| formula | symmetry | system | lab value | functional | remark | result |
|---|---|---|---|---|---|---|
| PbCu6O8 | Fm-3m | temperature: 300, grain: 50 | - | Boltzmann equation in PET-MAD, on a structure that the potential relaxed and DFT didn't | - | Tr(κL)/3 at 300 K (BTE, ML interatomic potential) 11.21 W/(m·K); κL along the highest-κL direction (BTE, MLIP, 300 K) 11.21 W/(m·K); lowest principal lattice thermal conductivity (LTC) at 300 K from a phonon BTE calculation with a machine learning potential (MLP) 11.21 W/(m·K); ratio of maximum to minimum directional lattice thermal conductivity at 300 K from the Boltzmann transport equation with a machine learning interatomic potential 1.00; direction-averaged LTC in the isotopically pure limit at 300 K (MLP-based phonon BTE) 11.37 W/(m·K); mean relative phonon linewidth at 300 K (BTE, machine-learning potential) 1.41 % |
| Cu3Cd2SbO6 | P63/mcm | temperature: 300, grain: 50 | - | Boltzmann equation in PET-MAD, on a structure that the potential relaxed and DFT didn't | - | Tr(κL)/3 at 300 K (BTE, ML interatomic potential) 6.55 W/(m·K); direction-averaged LTC in the isotopically pure limit at 300 K (MLP-based phonon BTE) 6.69 W/(m·K); mean relative phonon linewidth at 300 K (BTE, machine-learning potential) 2.70 %; κC/(κP + κC) at 300 K (phonon BTE, ML potential) 3.95 %; four-phonon scattering fraction for heat-carrying phonons at 300 K (BTE, MLIP) 13.4 %; phonon MFP at 50% of cumulative κL at 300 K from the Boltzmann transport equation with an MLIP 71.2 nm |
| Li6SbTe4I3 | R3 | temperature: 300 | - | Boltzmann equation in PET-MAD, on a structure that the potential relaxed and DFT didn't | - | Tr(κL)/3 at 300 K (BTE, ML interatomic potential) 1.23 W/(m·K); κL along the highest-κL direction (BTE, MLIP, 300 K) 1.25 W/(m·K); lowest principal lattice thermal conductivity (LTC) at 300 K from a phonon BTE calculation with a machine learning potential (MLP) 1.22 W/(m·K); ratio of maximum to minimum directional lattice thermal conductivity at 300 K from the Boltzmann transport equation with a machine learning interatomic potential 1.03; direction-averaged LTC in the isotopically pure limit at 300 K (MLP-based phonon BTE) 1.24 W/(m·K); mean relative phonon linewidth at 300 K (BTE, machine-learning potential) 3.06 % |
| zinc-blende ZnS | F-43m | temperature: 300 | thermal conductivity = 18.6 W/(m K) (polycrystal, 99.99% dense, 300 K, steady-state longitudinal heat flow) | Boltzmann equation in PET-MAD, on a structure that the potential relaxed and DFT didn't | - | Tr(κL)/3 at 300 K (BTE, ML interatomic potential) 44.71 W/(m·K); κL along the highest-κL direction (BTE, MLIP, 300 K) 44.71 W/(m·K); lowest principal lattice thermal conductivity (LTC) at 300 K from a phonon BTE calculation with a machine learning potential (MLP) 44.71 W/(m·K); ratio of maximum to minimum directional lattice thermal conductivity at 300 K from the Boltzmann transport equation with a machine learning interatomic potential 1.00; direction-averaged LTC in the isotopically pure limit at 300 K (MLP-based phonon BTE) 51.32 W/(m·K); mean relative phonon linewidth at 300 K (BTE, machine-learning potential) 1.84 % |
| NaBaBr3 | Pnma | temperature: 300 | - | Boltzmann equation in PET-MAD, on a structure that the potential relaxed and DFT didn't | - | Tr(κL)/3 at 300 K (BTE, ML interatomic potential) 0.43 W/(m·K); κL along the highest-κL direction (BTE, MLIP, 300 K) 0.48 W/(m·K); lowest principal lattice thermal conductivity (LTC) at 300 K from a phonon BTE calculation with a machine learning potential (MLP) 0.39 W/(m·K); ratio of maximum to minimum directional lattice thermal conductivity at 300 K from the Boltzmann transport equation with a machine learning interatomic potential 1.24; direction-averaged LTC in the isotopically pure limit at 300 K (MLP-based phonon BTE) 0.43 W/(m·K); mean relative phonon linewidth at 300 K (BTE, machine-learning potential) 7.00 % |
| AlIr3S6 | R3 | temperature: 300 | - | Boltzmann equation in PET-MAD, on a structure that the potential relaxed and DFT didn't | - | Tr(κL)/3 at 300 K (BTE, ML interatomic potential) 14.96 W/(m·K); κL along the highest-κL direction (BTE, MLIP, 300 K) 15.44 W/(m·K); lowest principal lattice thermal conductivity (LTC) at 300 K from a phonon BTE calculation with a machine learning potential (MLP) 13.99 W/(m·K); ratio of maximum to minimum directional lattice thermal conductivity at 300 K from the Boltzmann transport equation with a machine learning interatomic potential 1.10; direction-averaged LTC in the isotopically pure limit at 300 K (MLP-based phonon BTE) 15.05 W/(m·K); mean relative phonon linewidth at 300 K (BTE, machine-learning potential) 0.60 % |
| LaBiZnThO3 | P4/nmm | temperature: 300 | - | Boltzmann equation in PET-MAD, on a structure that the potential relaxed and DFT didn't | - | Tr(κL)/3 at 300 K (BTE, ML interatomic potential) 2.46 W/(m·K); κL along the highest-κL direction (BTE, MLIP, 300 K) 3.26 W/(m·K); lowest principal lattice thermal conductivity (LTC) at 300 K from a phonon BTE calculation with a machine learning potential (MLP) 0.86 W/(m·K); ratio of maximum to minimum directional lattice thermal conductivity at 300 K from the Boltzmann transport equation with a machine learning interatomic potential 3.81; direction-averaged LTC in the isotopically pure limit at 300 K (MLP-based phonon BTE) 2.47 W/(m·K); mean relative phonon linewidth at 300 K (BTE, machine-learning potential) 3.19 % |
| Au3GaO6 | C2/m | temperature: 300 | - | Boltzmann equation in PET-MAD, on a structure that the potential relaxed and DFT didn't | - | Tr(κL)/3 at 300 K (BTE, ML interatomic potential) 14.74 W/(m·K); κL along the highest-κL direction (BTE, MLIP, 300 K) 22.18 W/(m·K); lowest principal lattice thermal conductivity (LTC) at 300 K from a phonon BTE calculation with a machine learning potential (MLP) 5.30 W/(m·K); ratio of maximum to minimum directional lattice thermal conductivity at 300 K from the Boltzmann transport equation with a machine learning interatomic potential 4.18; direction-averaged LTC in the isotopically pure limit at 300 K (MLP-based phonon BTE) 14.76 W/(m·K); mean relative phonon linewidth at 300 K (BTE, machine-learning potential) 1.29 % |
| Cs2KScB2O6 | P21 | temperature: 300 | - | Boltzmann equation in PET-MAD, on a structure that the potential relaxed and DFT didn't | - | Tr(κL)/3 at 300 K (BTE, ML interatomic potential) 0.61 W/(m·K); κL along the highest-κL direction (BTE, MLIP, 300 K) 0.68 W/(m·K); lowest principal lattice thermal conductivity (LTC) at 300 K from a phonon BTE calculation with a machine learning potential (MLP) 0.50 W/(m·K); ratio of maximum to minimum directional lattice thermal conductivity at 300 K from the Boltzmann transport equation with a machine learning interatomic potential 1.35; direction-averaged LTC in the isotopically pure limit at 300 K (MLP-based phonon BTE) 0.61 W/(m·K); mean relative phonon linewidth at 300 K (BTE, machine-learning potential) 5.71 % |
| Sr2Al3O6Te | I4/mmm | temperature: 300 | - | Boltzmann equation in PET-MAD, on a structure that the potential relaxed and DFT didn't | - | Tr(κL)/3 at 300 K (BTE, ML interatomic potential) 2.36 W/(m·K); κL along the highest-κL direction (BTE, MLIP, 300 K) 2.48 W/(m·K); lowest principal lattice thermal conductivity (LTC) at 300 K from a phonon BTE calculation with a machine learning potential (MLP) 2.30 W/(m·K); ratio of maximum to minimum directional lattice thermal conductivity at 300 K from the Boltzmann transport equation with a machine learning interatomic potential 1.08; direction-averaged LTC in the isotopically pure limit at 300 K (MLP-based phonon BTE) 2.37 W/(m·K); mean relative phonon linewidth at 300 K (BTE, machine-learning potential) 3.85 % |
| LaOS | Cmce | temperature: 300 | - | Boltzmann equation in PET-MAD, on a structure that the potential relaxed and DFT didn't | - | Tr(κL)/3 at 300 K (BTE, ML interatomic potential) 7.32 W/(m·K); κL along the highest-κL direction (BTE, MLIP, 300 K) 8.53 W/(m·K); lowest principal lattice thermal conductivity (LTC) at 300 K from a phonon BTE calculation with a machine learning potential (MLP) 5.10 W/(m·K); ratio of maximum to minimum directional lattice thermal conductivity at 300 K from the Boltzmann transport equation with a machine learning interatomic potential 1.67; direction-averaged LTC in the isotopically pure limit at 300 K (MLP-based phonon BTE) 7.34 W/(m·K); mean relative phonon linewidth at 300 K (BTE, machine-learning potential) 1.91 % |
| ZnWN2 | P63mc | temperature: 300 | - | Boltzmann equation in PET-MAD, on a structure that the potential relaxed and DFT didn't | - | Tr(κL)/3 at 300 K (BTE, ML interatomic potential) 24.95 W/(m·K); κL along the highest-κL direction (BTE, MLIP, 300 K) 32.25 W/(m·K); lowest principal lattice thermal conductivity (LTC) at 300 K from a phonon BTE calculation with a machine learning potential (MLP) 10.34 W/(m·K); ratio of maximum to minimum directional lattice thermal conductivity at 300 K from the Boltzmann transport equation with a machine learning interatomic potential 3.12; direction-averaged LTC in the isotopically pure limit at 300 K (MLP-based phonon BTE) 27.11 W/(m·K); mean relative phonon linewidth at 300 K (BTE, machine-learning potential) 1.31 % |
| Mn2Mo3O8 | P63mc | temperature: 300 | - | Boltzmann equation in PET-OMat, on a structure that the potential relaxed and DFT didn't | - | Tr(κL)/3 at 300 K (BTE, ML interatomic potential) 6.33 W/(m·K); κL along the highest-κL direction (BTE, MLIP, 300 K) 7.63 W/(m·K); lowest principal lattice thermal conductivity (LTC) at 300 K from a phonon BTE calculation with a machine learning potential (MLP) 3.74 W/(m·K); ratio of maximum to minimum directional lattice thermal conductivity at 300 K from the Boltzmann transport equation with a machine learning interatomic potential 2.04; direction-averaged LTC in the isotopically pure limit at 300 K (MLP-based phonon BTE) 6.42 W/(m·K); mean relative phonon linewidth at 300 K (BTE, machine-learning potential) 1.72 % |
| RuBeSi | I4mm | temperature: 300, grain: 20 | - | Boltzmann equation in PET-MAD, on a structure that the potential relaxed and DFT didn't | without scattering by electrons | Tr(κL)/3 at 300 K (BTE, ML interatomic potential) 17.15 W/(m·K); κL along the highest-κL direction (BTE, MLIP, 300 K) 19.69 W/(m·K); lowest principal lattice thermal conductivity (LTC) at 300 K from a phonon BTE calculation with a machine learning potential (MLP) 15.89 W/(m·K); ratio of maximum to minimum directional lattice thermal conductivity at 300 K from the Boltzmann transport equation with a machine learning interatomic potential 1.24; direction-averaged LTC in the isotopically pure limit at 300 K (MLP-based phonon BTE) 18.61 W/(m·K); MLIP lattice thermal conductivity in the a direction at 300 K from the phonon BTE 15.89 W/(m·K) |
| ordered Sn3As3.5P0.5 | C2 | temperature: 300 | - | Boltzmann equation in PET-MAD, on a structure that the potential relaxed and DFT didn't | - | Tr(κL)/3 at 300 K (BTE, ML interatomic potential) 8.01 W/(m·K); κL along the highest-κL direction (BTE, MLIP, 300 K) 8.59 W/(m·K); lowest principal lattice thermal conductivity (LTC) at 300 K from a phonon BTE calculation with a machine learning potential (MLP) 7.40 W/(m·K); direction-averaged LTC in the isotopically pure limit at 300 K (MLP-based phonon BTE) 8.27 W/(m·K); four-phonon scattering fraction for heat-carrying phonons at 300 K (BTE, MLIP) 13.0 %; phonon MFP at 50% of cumulative κL at 300 K from the Boltzmann transport equation with an MLIP 106.9 nm |
| Na6Bi2Mg3HgO12 | P2 | temperature: 300 | - | Boltzmann equation in PET-MAD, on a structure that the potential relaxed and DFT didn't | - | Tr(κL)/3 at 300 K (BTE, ML interatomic potential) 2.23 W/(m·K); κL along the highest-κL direction (BTE, MLIP, 300 K) 2.74 W/(m·K); lowest principal lattice thermal conductivity (LTC) at 300 K from a phonon BTE calculation with a machine learning potential (MLP) 1.82 W/(m·K); ratio of maximum to minimum directional lattice thermal conductivity at 300 K from the Boltzmann transport equation with a machine learning interatomic potential 1.51; direction-averaged LTC in the isotopically pure limit at 300 K (MLP-based phonon BTE) 2.24 W/(m·K); mean relative phonon linewidth at 300 K (BTE, machine-learning potential) 2.76 % |
| Ba2NiMoO6 | Fm-3m | temperature: 300, grain: 50 | - | Boltzmann equation in PET-OMat, on a structure that the potential relaxed and DFT didn't | - | Tr(κL)/3 at 300 K (BTE, ML interatomic potential) 5.63 W/(m·K); κL along the highest-κL direction (BTE, MLIP, 300 K) 5.63 W/(m·K); lowest principal lattice thermal conductivity (LTC) at 300 K from a phonon BTE calculation with a machine learning potential (MLP) 5.63 W/(m·K); ratio of maximum to minimum directional lattice thermal conductivity at 300 K from the Boltzmann transport equation with a machine learning interatomic potential 1.00; direction-averaged LTC in the isotopically pure limit at 300 K (MLP-based phonon BTE) 5.72 W/(m·K); mean relative phonon linewidth at 300 K (BTE, machine-learning potential) 1.70 % |
| ZnIn2SnP4 | I-4 | temperature: 300 | - | Boltzmann equation in PET-MAD, on a structure that the potential relaxed and DFT didn't | - | Tr(κL)/3 at 300 K (BTE, ML interatomic potential) 36.70 W/(m·K); κL along the highest-κL direction (BTE, MLIP, 300 K) 37.50 W/(m·K); lowest principal lattice thermal conductivity (LTC) at 300 K from a phonon BTE calculation with a machine learning potential (MLP) 35.08 W/(m·K); ratio of maximum to minimum directional lattice thermal conductivity at 300 K from the Boltzmann transport equation with a machine learning interatomic potential 1.07; direction-averaged LTC in the isotopically pure limit at 300 K (MLP-based phonon BTE) 39.00 W/(m·K); mean relative phonon linewidth at 300 K (BTE, machine-learning potential) 0.36 % |
| Ba3PbMn3O10 | Cmc21 | temperature: 300 | - | Boltzmann equation in PET-OMat, on a structure that the potential relaxed and DFT didn't | - | Tr(κL)/3 at 300 K (BTE, ML interatomic potential) 1.03 W/(m·K); κL along the highest-κL direction (BTE, MLIP, 300 K) 1.29 W/(m·K); lowest principal lattice thermal conductivity (LTC) at 300 K from a phonon BTE calculation with a machine learning potential (MLP) 0.65 W/(m·K); ratio of maximum to minimum directional lattice thermal conductivity at 300 K from the Boltzmann transport equation with a machine learning interatomic potential 2.00; direction-averaged LTC in the isotopically pure limit at 300 K (MLP-based phonon BTE) 1.03 W/(m·K); mean relative phonon linewidth at 300 K (BTE, machine-learning potential) 4.14 % |
| CdSnAs2 | I-42d | temperature: 300, grain: 50 | thermal conductivity = 4 W/(m K) (chalcopyrite, 300 K) | Boltzmann equation in PET-MAD, on a structure that the potential relaxed and DFT didn't | - | Tr(κL)/3 at 300 K (BTE, ML interatomic potential) 10.16 W/(m·K); κL along the highest-κL direction (BTE, MLIP, 300 K) 10.29 W/(m·K); lowest principal lattice thermal conductivity (LTC) at 300 K from a phonon BTE calculation with a machine learning potential (MLP) 10.10 W/(m·K); ratio of maximum to minimum directional lattice thermal conductivity at 300 K from the Boltzmann transport equation with a machine learning interatomic potential 1.02; direction-averaged LTC in the isotopically pure limit at 300 K (MLP-based phonon BTE) 10.32 W/(m·K); mean relative phonon linewidth at 300 K (BTE, machine-learning potential) 1.47 % |
| Cs2AgVTe4 | Fddd | temperature: 300 | - | Boltzmann equation in PET-OMAD, on a structure that the potential relaxed and DFT didn't | - | Tr(κL)/3 at 300 K (BTE, ML interatomic potential) 0.24 W/(m·K); κL along the highest-κL direction (BTE, MLIP, 300 K) 0.36 W/(m·K); lowest principal lattice thermal conductivity (LTC) at 300 K from a phonon BTE calculation with a machine learning potential (MLP) 0.17 W/(m·K); ratio of maximum to minimum directional lattice thermal conductivity at 300 K from the Boltzmann transport equation with a machine learning interatomic potential 2.20; direction-averaged LTC in the isotopically pure limit at 300 K (MLP-based phonon BTE) 0.25 W/(m·K); mean relative phonon linewidth at 300 K (BTE, machine-learning potential) 7.60 % |
| LiCu2TaSe4 | P-42m | temperature: 300 | - | Boltzmann equation in PET-MAD, on a structure that the potential relaxed and DFT didn't | - | Tr(κL)/3 at 300 K (BTE, ML interatomic potential) 4.86 W/(m·K); κL along the highest-κL direction (BTE, MLIP, 300 K) 6.09 W/(m·K); lowest principal lattice thermal conductivity (LTC) at 300 K from a phonon BTE calculation with a machine learning potential (MLP) 2.41 W/(m·K); ratio of maximum to minimum directional lattice thermal conductivity at 300 K from the Boltzmann transport equation with a machine learning interatomic potential 2.53; direction-averaged LTC in the isotopically pure limit at 300 K (MLP-based phonon BTE) 4.92 W/(m·K); mean relative phonon linewidth at 300 K (BTE, machine-learning potential) 2.46 % |
| K3NaMgC3N6 | R-3m | temperature: 300 | - | Boltzmann equation in PET-MAD, on a structure that the potential relaxed and DFT didn't | - | Tr(κL)/3 at 300 K (BTE, ML interatomic potential) 1.66 W/(m·K); κL along the highest-κL direction (BTE, MLIP, 300 K) 1.66 W/(m·K); lowest principal lattice thermal conductivity (LTC) at 300 K from a phonon BTE calculation with a machine learning potential (MLP) 1.65 W/(m·K); ratio of maximum to minimum directional lattice thermal conductivity at 300 K from the Boltzmann transport equation with a machine learning interatomic potential 1.00; direction-averaged LTC in the isotopically pure limit at 300 K (MLP-based phonon BTE) 1.66 W/(m·K); mean relative phonon linewidth at 300 K (BTE, machine-learning potential) 6.46 % |
| BaGe2As2 | P42mc | temperature: 300 | - | Boltzmann equation in PET-MAD, on a structure that the potential relaxed and DFT didn't | - | Tr(κL)/3 at 300 K (BTE, ML interatomic potential) 1.47 W/(m·K); κL along the highest-κL direction (BTE, MLIP, 300 K) 1.51 W/(m·K); lowest principal lattice thermal conductivity (LTC) at 300 K from a phonon BTE calculation with a machine learning potential (MLP) 1.45 W/(m·K); ratio of maximum to minimum directional lattice thermal conductivity at 300 K from the Boltzmann transport equation with a machine learning interatomic potential 1.04; direction-averaged LTC in the isotopically pure limit at 300 K (MLP-based phonon BTE) 1.49 W/(m·K); mean relative phonon linewidth at 300 K (BTE, machine-learning potential) 1.65 % |